Calculated properties

compound & space group & case & theory & result & experiment \\
\hline
RuAl & R-3m, no. 166 & - & DFT (PBE) & cell length a 4.248 Å; c 5.199 Å; mass density 7.849 g/cm3; avg. NN distance rNN 2.600 Å; mean bond length at the Ru site for 8-fold coordination 2.601 Å & RuAl (B2, Pm-3m): density 7.95 g/cm³ \\
Ga4Al3As7 & Cm, no. 8 & P substituting for As (site 3 of 7), 1 in 21 & DFT (r2SCAN) & cell length a 6.933 Å; b-axis length 4.002 Å; c 22.98 Å; average nearest-neighbor distance at the 4-coordinate dopant site 2.386 Å; lattice volume change on a per-atom basis -0.568 % & - \\
scheelite-type LuVO4 & - & - & DFT (PBE) & cell length a 4.994 Å; c 11.04 Å; mass density 6.996 g/cm3; avg. NN distance rNN 1.834 Å; mean bond length at the Lu site for 8-fold coordination 2.324 Å & LuVO4 (zircon-type, I41/amd): density 6.266 g/cm³ (single crystal, 296 K, X-ray density, single-crystal X-ray diffraction) \\
Ni3CuAl4 & R-3m & Ga substituting for Al (14-fold site), 6.25% Ga & DFT (PBEsol) & cell length a 4.077 Å; c 19.99 Å; average nearest-neighbor distance at the 14-coordinate dopant site 2.660 Å; lattice volume change on a per-atom basis 0.046 % & - \\
YAu4Ag & F-43m, no. 216 & Pd substituting for Au, 1 in 16 & DFT (PBEsol) & cell length a 7.676 Å; average nearest-neighbor distance at the 6-coordinate dopant site 2.693 Å; lattice volume change on a per-atom basis -0.625 % & - \\
L12 Ni3Mn & Pm-3m & - & DFT (PBEsol) & cell length a 3.505 Å & a = 3.593 Å (diffraction) \\
InGa3O6 & R3, no. 146 & Zn substituting for Ga (site 2 of 3), 8.33% Zn & DFT (PBEsol) & cell length a 5.142 Å; c 13.69 Å; average nearest-neighbor distance at the 6-coordinate dopant site 2.070 Å; lattice volume change on a per-atom basis 0.204 % & - \\
Li3PS2Se2 & P-421m & - & DFT (PBE) & cell length a 6.170 Å; c 9.100 Å & - \\
Al2In2PAs2Sb & Pmm2, no. 25 & Se substituting for As, 25% Se & DFT (PBE) & cell length a 4.259 Å; b-axis length 8.608 Å; c 6.038 Å; average nearest-neighbor distance at the 4-coordinate dopant site 2.698 Å; lattice volume change on a per-atom basis 2.084 % & - \\
RuWO5 & Amm2, no. 38 & under +0.75% of biaxial strain in the (100) plane (on the ordered crystal's own axes) & DFT (PBEsol) & cell length a 3.724 Å; b-axis length 3.933 Å; c 12.37 Å & - \\
delta′-Ti2N & - & C substituting for N, 1 in 10 & DFT (PBE) & cell length a 4.155 Å; c 8.887 Å; average nearest-neighbor distance at the 6-coordinate dopant site 2.087 Å; lattice volume change on a per-atom basis 0.598 % & - \\
AuCu3 & P-6m2 & Pt substituting for Au, 11.1% Pt & DFT (PBEsol) & cell length a 2.685 Å; c 8.382 Å; average nearest-neighbor distance at the 12-coordinate dopant site 2.688 Å; lattice volume change on a per-atom basis -0.614 % & - \\